Simulation summary

| formula | symmetry | system | functional | result | lab value |
|---|---|---|---|---|---|
| YNiB2 | Amm2 | at 6 GPa | r²SCAN | lattice parameter a 3.747 Å; b lattice parameter 4.747 Å; c-axis lattice parameter 5.877 Å; mass per unit volume 5.376 g/cm³; nearest-neighbor distance averaged over all atoms 1.947 Å; shortest Y–X distance (X in the first shell) 2.680 Å | - |
| ceria (cerium dioxide) | Fm-3m | ε_biax = +0.5% in the (111) plane | r²SCAN | lattice parameter a 5.443 Å; mass per unit volume 7.091 g/cm³; nearest-neighbor distance averaged over all atoms 2.341 Å; shortest Ce–X distance (X in the first shell) 2.341 Å; maximum distance from Ce to its first-shell neighbors 2.362 Å; lattice strain perpendicular to the (111) planes -0.575 % | unstrained CeO2 (fluorite, Fm-3m): a = 5.41 Å (X-ray diffraction), density = 7.216 g/cm³ (299 K, X-ray density) |
| Nb4AsP3 | Pmm2 | -4.5% biaxial strain in the (001) plane | r²SCAN | lattice parameter a 3.209 Å; b lattice parameter 3.225 Å; c-axis lattice parameter 12.09 Å; mass per unit volume 7.158 g/cm³; nearest-neighbor distance averaged over all atoms 2.505 Å; shortest P–X distance (X in the first shell) 2.493 Å | - |
| La3Y3InGa2Ge3 | C2 | -3% biaxial strain in the (001) plane | r²SCAN | lattice parameter a 9.132 Å; b lattice parameter 10.95 Å; c-axis lattice parameter 6.183 Å; mass per unit volume 6.361 g/cm³; nearest-neighbor distance averaged over all atoms 2.820 Å; shortest Ge–X distance (X in the first shell) 2.575 Å | - |
| monoclinic CaMg3Se4 | Cm | under uniaxial strain of -2.4% in the [010] direction | r²SCAN | lattice parameter a 15.89 Å; b lattice parameter 4.222 Å; c-axis lattice parameter 7.633 Å; mass per unit volume 3.161 g/cm³; nearest-neighbor distance averaged over all atoms 2.593 Å; shortest Mg–X distance (X in the first shell) 2.539 Å | - |
| tetragonal YZr2N3 | I4/mmm | ε_biax = -1% in the (001) plane | r²SCAN | lattice parameter a 3.278 Å; c-axis lattice parameter 14.08 Å; mass per unit volume 6.880 g/cm³; nearest-neighbor distance averaged over all atoms 2.284 Å; shortest Y–X distance (X in the first shell) 2.318 Å; maximum distance from Y to its first-shell neighbors 2.404 Å | - |
| orthorhombic AgCu2PS4 | Pmn2_1 | ε_biax = -0.8% in the (001) plane | r²SCAN | lattice parameter a 7.572 Å; b lattice parameter 6.218 Å; c-axis lattice parameter 6.212 Å; mass per unit volume 4.476 g/cm³; nearest-neighbor distance averaged over all atoms 2.178 Å; shortest P–X distance (X in the first shell) 2.074 Å | AgCu2PS4 (Pmn21): a = 7.632, b = 6.292, c = 6.176 Å (single crystal, 293 K, single-crystal X-ray diffraction, on the paper's own axes) |
| orthorhombic HfTa3Si2 | Fmm2 | - | r²SCAN | lattice parameter a 5.088 Å; b lattice parameter 8.888 Å; c-axis lattice parameter 8.772 Å; mass per unit volume 13.02 g/cm³; nearest-neighbor distance averaged over all atoms 2.622 Å | - |
| rhombohedral CsLaSSe | R3m | - | r²SCAN | lattice parameter a 4.409 Å; c-axis lattice parameter 24.70 Å; mass per unit volume 4.587 g/cm³; nearest-neighbor distance averaged over all atoms 3.126 Å | - |
| RbKNa2S2 | P4mm | - | r²SCAN | lattice parameter a 4.642 Å; c-axis lattice parameter 7.479 Å; mass per unit volume 2.418 g/cm³; nearest-neighbor distance averaged over all atoms 2.959 Å; average distance from S to its 4 nearest neighbors 2.804 Å | - |
| Ca2MgN2 | C2/m | +0.5% biaxial strain in the (001) plane | HSE06 | lattice parameter a 11.54 Å; b lattice parameter 4.839 Å; c-axis lattice parameter 7.386 Å; mass per unit volume 2.497 g/cm³; nearest-neighbor distance averaged over all atoms 2.166 Å; shortest Ca–X distance (X in the first shell) 2.331 Å | - |
| In7Sn2 | P-31m | - | r²SCAN | lattice parameter a 5.859 Å; c-axis lattice parameter 8.028 Å; mass per unit volume 7.243 g/cm³; nearest-neighbor distance averaged over all atoms 3.309 Å; average distance from Sn to its 12 nearest neighbors 3.346 Å | - |
| orthorhombic RbAgH2Br4 | I222 | - | r²SCAN | lattice parameter a 6.307 Å; b lattice parameter 8.098 Å; c-axis lattice parameter 8.777 Å; mass per unit volume 3.815 g/cm³; nearest-neighbor distance averaged over all atoms 2.063 Å | - |
| rhombohedral Sr2AuO2Cl | R-3m | - | r²SCAN | lattice parameter a 4.052 Å; c-axis lattice parameter 28.21 Å; mass per unit volume 5.461 g/cm³; nearest-neighbor distance averaged over all atoms 2.334 Å | - |
| trigonal HfZrS4 | P-3m1 | - | r2SCAN+D3(BJ) | lattice parameter a 3.645 Å; c-axis lattice parameter 11.70 Å; mass per unit volume 4.909 g/cm³; nearest-neighbor distance averaged over all atoms 2.548 Å; shortest S–X distance (X in the first shell) 2.540 Å; maximum distance from S to its first-shell neighbors 2.557 Å | - |
| orthorhombic Mg5Y | Cmmm | - | r²SCAN | lattice parameter a 4.562 Å; b lattice parameter 13.34 Å; c-axis lattice parameter 4.820 Å; mass per unit volume 2.382 g/cm³; nearest-neighbor distance averaged over all atoms 3.141 Å; shortest Mg–X distance (X in the first shell) 3.015 Å | - |
| W2IrNi | Pmm2 | - | r²SCAN | lattice parameter a 2.726 Å; b lattice parameter 4.349 Å; c-axis lattice parameter 4.753 Å; mass per unit volume 18.23 g/cm³; nearest-neighbor distance averaged over all atoms 2.669 Å | - |
| monoclinic Ca2HfZrSbP3 | Pm | external pressure of 2 GPa | r²SCAN | lattice parameter a 6.774 Å; b lattice parameter 3.884 Å; c-axis lattice parameter 7.124 Å; mass per unit volume 5.271 g/cm³; nearest-neighbor distance averaged over all atoms 2.713 Å; shortest Hf–X distance (X in the first shell) 2.600 Å | - |
| tetragonal Ta3NbW2 | P4/mmm | - | r²SCAN | lattice parameter a 3.240 Å; c-axis lattice parameter 9.837 Å; mass per unit volume 16.14 g/cm³; nearest-neighbor distance averaged over all atoms 2.796 Å | - |
| MoPt2-type VPt2 | Immm | ε_biax = +2% in the (001) plane | r²SCAN | lattice parameter a 2.774 Å; b lattice parameter 3.871 Å; c-axis lattice parameter 8.233 Å; mass per unit volume 16.57 g/cm³; nearest-neighbor distance averaged over all atoms 2.696 Å; shortest Pt–X distance (X in the first shell) 2.677 Å | VPt2 (Immm): a = 2.73, b = 3.8, c = 8.323 Å (diffraction, on the paper's own axes) |
| orthorhombic PdPt5Ag2 | Immm | - | r²SCAN | lattice parameter a 5.534 Å; b lattice parameter 5.553 Å; c-axis lattice parameter 8.112 Å; mass per unit volume 17.29 g/cm³; nearest-neighbor distance averaged over all atoms 2.767 Å; shortest Ag–X distance (X in the first shell) 2.767 Å | - |
| triclinic AuSeH | P-1 | - | rVV10 | lattice parameter a 3.773 Å; b lattice parameter 6.370 Å; c-axis lattice parameter 6.385 Å; mass per unit volume 7.175 g/cm³; nearest-neighbor distance averaged over all atoms 1.905 Å | - |
| tetragonal ZrMoN | P4/nmm | - | r²SCAN | lattice parameter a 3.217 Å; c-axis lattice parameter 7.805 Å; mass per unit volume 8.273 g/cm³; nearest-neighbor distance averaged over all atoms 2.221 Å; shortest Mo–X distance (X in the first shell) 2.194 Å; maximum distance from Mo to its first-shell neighbors 2.194 Å | - |
| AuSnAs | C2 | - | r²SCAN | lattice parameter a 7.813 Å; b lattice parameter 6.542 Å; c-axis lattice parameter 6.651 Å; mass per unit volume 8.601 g/cm³; nearest-neighbor distance averaged over all atoms 2.555 Å; average distance from Sn to its 4 nearest neighbors 2.703 Å | - |